At the LDA level, Ga₂Pd₃B (Pmm2, No. 25) shows a near-Fermi-level density of states (DOS, window half-width ≈ 0.2 eV) of 0.352 states/eV per atom.
According to CHGNet 0.3.0 (machine-learned potential), CoK₂F₂Br₂ (C2/m, No. 12) has a lowest zone-centre optic mode frequency (negative when imaginary) of 40.67 cm^-1.
At the PBEsol level, AlGaIn₂Sb₄ (Amm2, No. 38) shows a volume per atom of 31.6 Å^3/atom.
According to PBEsol+D3(BJ), MgBa₂S₂I₂ (I4/mmm, No. 139) has an E_f of -2.11 eV/atom.
At the rSCAN level, AlGa₃In₂P₂As₄ (P1, No. 1) (remark: doubtful: it includes the strain energy of another functional's geometry) shows an E_f of -0.45 eV/atom.
According to DD-r2SCANH, HfBaAs₂O₈ (C2/m, No. 12) has a calculated minimum direct band gap of 8.030 eV.
At the PBEsol level, CsPbO6I (P312) shows a volume per atom of 19.3 Å^3/atom.
According to r²SCAN, NiAs-type SnCu (P63/mmc) (+1% biaxial strain in the (0001) plane) has a lowest zone-centre optic mode frequency (negative when imaginary) of 106.1 cm^-1.
According to HSE06, Ni₂SiO₄ (Fd-3m, No. 227) (biaxially strained by +1.5% in the (111) plane) has a maximum site-projected spin moment of 1.745 Bohr magnetons, a strain energy E_s of 5.051 meV atom⁻¹ and an average in-plane stress (tensile positive) of 5.714 GPa. Measurements on unstrained Ni2SiO4 (Pnma) find an ordered moment of 2.03 μB (for Ni, 2 K, neutron powder diffraction).
According to HSEsol, SrAlF6 (Fm-3m) (on the lattice of CaAlF6) has a calculated band gap E_g of 0.00 eV.
At the PET-OMAD-S (machine-learned potential) level, AlZn₂CuS₄ (I-4, No. 82) shows an E_f of -0.83 eV/atom.
At the r²SCAN level, W₂MoN₆ (C222, No. 21) (remark: doubtful) shows a static ε_r of 28.4.
At the WC level, Ga₃AuSr (I4mm, No. 107) shows a near-Fermi-level density of states (DOS, window half-width ≈ 0.2 eV) of 0.346 states/eV per atom.
According to HSE06, Si₃Ge₂Sn (I-4m2, No. 119) (under uniaxial strain of -3.6% in the [001] direction) has a calculated minimum direct band gap of 0.626 eV, a strain energy E_s of 9.804 meV atom⁻¹ and a tension-positive uniaxial stress of -3.653 GPa.
According to r²SCAN, LiRbO (F-43m, No. 216) has a 50th-percentile optical transition energy of 7.079 eV.
According to PBEsol, InRu₂Y₃ (P4/mmm, No. 123) (biaxially strained by +2% in the (110) plane) has a volume per atom of 21.7 Å^3/atom.
At the LDA level, Pd₃Ge (I4/mcm, No. 140) shows an E_f of -0.47 eV/atom.
At the r²SCAN level, Tl3AsO4 (P63) shows a static ε_r of 12.1.
At the SG4 level, TaNbPt2Zn8 (C2/m) shows a near-Fermi-level density of states (DOS, window half-width ≈ 0.4 eV) of 0.567 states/eV per atom.
According to LAK, CuLaZn₂ (F-43m, No. 216) has a near-Fermi-level density of states (DOS, window half-width ≈ 0.2 eV) of 0.431 states/eV per atom and a Fermi velocity averaged over the Fermi surface of 4.998 10⁵ m/s.
According to r²SCAN, MgBeSnPbP2As2 (P1) (remark: doubtful) has an electron band mass of 0.18 m_0.
According to r²SCAN, NiCo₃AgNb (R3m, No. 160) (biaxially strained by -0.75% in the (0001) plane) has a near-Fermi-level density of states (DOS, window half-width ≈ 0.2 eV) of 0.784 states/eV per atom, a spin polarisation of the electronic states near the Fermi level of -30.01 %, a maximum site-projected spin moment of 1.644 Bohr magnetons, a strain energy E_s of 1.850 meV atom⁻¹ and an average in-plane stress (tensile positive) of -3.195 GPa.
At the r²SCAN level, InYLiCa (F-43m, No. 216) (with the lattice vectors of CaLiScIn) shows a near-Fermi-level density of states (DOS, window half-width ≈ 0.2 eV) of 0.554 states/eV per atom and a Fermi velocity averaged over the Fermi surface of 4.010 10⁵ m/s.
At the r²SCAN level, rock-salt InSe (Fm-3m, No. 225) (biaxially strained by +0.75% in the (001) plane) (remark: doubtful: the k-mesh, or the interpolation on it, may be too coarse) shows a strain energy E_s of 0.671 meV atom⁻¹ and an average in-plane stress (tensile positive) of 0.593 GPa.